We ran DFT (PBEsol) on CaBiAsO6 (P312, trigonal) (-0.5% biaxial strain parallel to (11-20)) and found that its elastic strain energy is 0.329 meV atom⁻¹ and its average in-plane stress (tensile positive) is -0.809 GPa.

When ZrMoSe4 (Pmmn, orthorhombic) (at the lattice parameters of ZrMoS4) is calculated with rVV10, the frequency of the lowest Γ-point optical mode (negative values denote imaginary frequencies) is 26.07 cm⁻¹.

We ran PET-OMAD-S+D3(BJ) (machine-learned potential) on HgAl4As4Se (R3m, rhombohedral) and found that its modulus of rigidity (Hill average) is 31.19 GPa, its VRH Young's modulus is 81.34 GPa, its C11 is 115.2 GPa, its C12 is 47.00 GPa, its C13 is 41.11 GPa and its C33 is 133.8 GPa.

We ran DFT (PBEsol) on ullmannite-type IrSbSe and found that its εs is 23.9.

We ran mBEEF on Al2SbBi (I-42d, tetragonal) and found that its E_f is -0.15 eV atom⁻¹.

We ran PET-OMat-S (machine-learned potential) on YFeO3 (R-3c, rhombohedral) and found that its cell volume per atom is 11.7 Å3/atom. Experiment gives YFeO3 (Pnma) a volume of 11.19 Å³/atom (diffraction).

We ran HSE06+D3(BJ) on ordered AgBr1.5Cl0.5 (Pm, monoclinic) and found that its theoretical E_gap is 0.00 eV.

When α-B (R-3m, rhombohedral) (-2.4% biaxial strain parallel to (0001)) is calculated with hybrid DFT (HSE06), the theoretical E_gap is 1.63 eV. Experiment gives unstrained B (phase not stated) a band gap of 1.55 eV (298 K).

When Ge5C (P2_1, monoclinic) (uniaxial strain ε = +3% along [010]) is calculated with PET-MAD-S 1.6 (machine-learned potential), the cell volume per atom is 17.4 Å3/atom.

We ran DFT (PBEsol) on SrO3 (Aea2, orthorhombic) (external pressure of 5 GPa) and found that its frequency of the lowest Γ-point optical mode (negative values denote imaginary frequencies) is 60.97 cm⁻¹, its average high-frequency dielectric constant is 3.213 and its isotropically averaged refractive index n(λ → ∞) is 1.792.

We ran DFT (r2SCAN) on Ir2Au (I4/mmm, tetragonal) and found that its DOS near EF (about ±0.2 eV) is 0.986 states/eV per atom, its Fermi velocity averaged over the Fermi surface is 3.851 10⁵ m/s, its free-carrier plasma energy averaged over all directions is 5.711 eV, its in-plane Drude plasma frequency is 5.785 eV, its c-axis unscreened plasma energy is 5.559 eV and its directionally averaged resistivity–mean free path product is 7.579 10⁻¹⁶ Ω m².

When BaCO3 (R3m, rhombohedral) (+0.5% biaxial strain parallel to (0001)) is calculated with rev-vdW-DF2, the elastic strain energy is 0.184 meV atom⁻¹ and the average in-plane stress (tensile positive) is 0.486 GPa.